formula & symmetry & system & experiment & theory & remark & result \\
\hline
Li4AgCl5 & R3m & - & - & r2SCAN+D3(BJ) & doubtful: it includes the strain energy of another functional's geometry & energy of formation -1.8 eV per atom \\
tetragonal TaRh intermetallic & P4/mmm, No. 123 & - & - & HSE06 & without LO-TO splitting & top optical phonon 198 cm⁻¹ \\
hexagonal zirconium tungsten carbide ZrW2C & P6_3/mmc, No. 194 & - & - & LDA & doubtful: it includes the strain energy of another functional's geometry & energy of formation 0.0 eV per atom \\
GaAl2BP4 & P3m1 & +1.5% biaxial strain in the (0001) plane, other dimensions held & - & DD-r2SCANH & - & computed smallest direct gap 1.463 eV \\
LaCuPdIn & R3m & - & - & HSE06 & - & density of states within about 0.2 eV of the Fermi level 0.634 states/eV per atom; mean Fermi velocity 5.383 10⁵ m/s \\
FeSi-type RuSi & P2_13, No. 198 & uniaxial [001] strain of -3% & - & HSE06 & - & lowest optical phonon at the zone centre (negative if imaginary) 178.4 cm⁻¹ \\
KYPo2 & P63/mmc & - & - & PET-MAD-S 1.6 (machine-learned potential) & - & lowest optical phonon at the zone centre (negative if imaginary) 24.22 cm⁻¹ \\
monoclinic lead cadmium sulfide Pb3CdS4 & C2/m, No. 12 & - & - & PBEsol & doubtful & static permittivity 81 \\
orthorhombic Sb2Se3 & - & - & volume = 26.92 Å³/atom (diffraction) & LDA & - & volume 26 Å³ per atom \\
cubic ZrFe4Pd intermetallic & F-43m, No. 216 & - & - & r2SCAN & without LO-TO splitting & top optical phonon 358 cm⁻¹ \\
CsMg4P3 & P4/mmm & - & - & r2SCAN & - & mean electron mass 0.36 electron masses \\
monoclinic La2Zn3Al intermetallic & Cm, No. 8 & - & - & HISS & - & volume 23 Å³ per atom \\
monoclinic Hf2ZrTi3Al6 intermetallic & C2/m, No. 12 & - & - & r2SCAN & - & energy of formation -0.4 eV per atom \\
trigonal Sb2GaN2As & P3m1, No. 156 & - & - & r2SCAN & without LO-TO splitting & top optical phonon 529 cm⁻¹ \\
orthorhombic Cu2ZnSiS4 & Pmn2_1, No. 31 & uniaxial [001] strain of +1.5% & - & r2SCAN & - & static permittivity 9 \\
orthorhombic SnSiO4 & Cmmm, No. 65 & - & - & PET-OMAD-S (machine-learned potential) & without LO-TO splitting & top optical phonon 822 cm⁻¹ \\
cubic PdCuSc2 intermetallic & Fm-3m, No. 225 & - & - & r2SCAN & without LO-TO splitting & top optical phonon 244 cm⁻¹ \\
W & - & uniaxial [111] strain of -0.5% & W (Im-3m): product of resistivity and mean free path = 10.1 10⁻¹⁶ Ω m² (film, by Fuchs' model, Fuchs-Sondheimer fit of resistivity against thickness); unstrained W (Im-3m): plasma energy = 6.41 eV (Drude fit by eye to infrared optical constants), plasma energy = 7 eV (infrared surface-wave interferometry), plasma energy = 6.2 eV (295 K, Drude fit) & TM & - & density of states within about 0.2 eV of the Fermi level 0.423 states/eV per atom; mean Fermi velocity 8.109 10⁵ m/s; Drude plasma energy (mean over directions) 7.362 eV; Drude plasma energy (in the basal plane) 7.353 eV; Drude plasma energy (along c) 7.379 eV; resistivity times mean free path, ρλ (mean over directions) 8.939 10⁻¹⁶ Ω m² \\
TiCrMo & Imma & - & - & HSE06 & - & density of states within about 0.2 eV of the Fermi level 0.407 states/eV per atom \\
tetragonal Zr8In intermetallic & I4/mmm, No. 139 & - & - & TM & - & energy of formation -0.1 eV per atom \\
trigonal Al2BAs3 & P3m1, No. 156 & +2% equibiaxial strain in (0001) & - & GLLB-SC & - & computed band gap 0.6 eV \\
cubic Pd7Sn intermetallic & Fm-3m, No. 225 & - & - & r2SCAN+SOC & - & density of states within about 0.2 eV of the Fermi level 1.080 states/eV per atom \\
monoclinic strontium lanthanum niobium oxide Sr2LaNbO6 & C2/m, No. 12 & - & - & r2SCAN+D3(BJ) & without LO-TO splitting & top optical phonon 766 cm⁻¹ \\
cubic NbMo3 intermetallic & Fm-3m, No. 225 & - & - & rMS-RPBEl & - & computed band gap 0.0 eV \\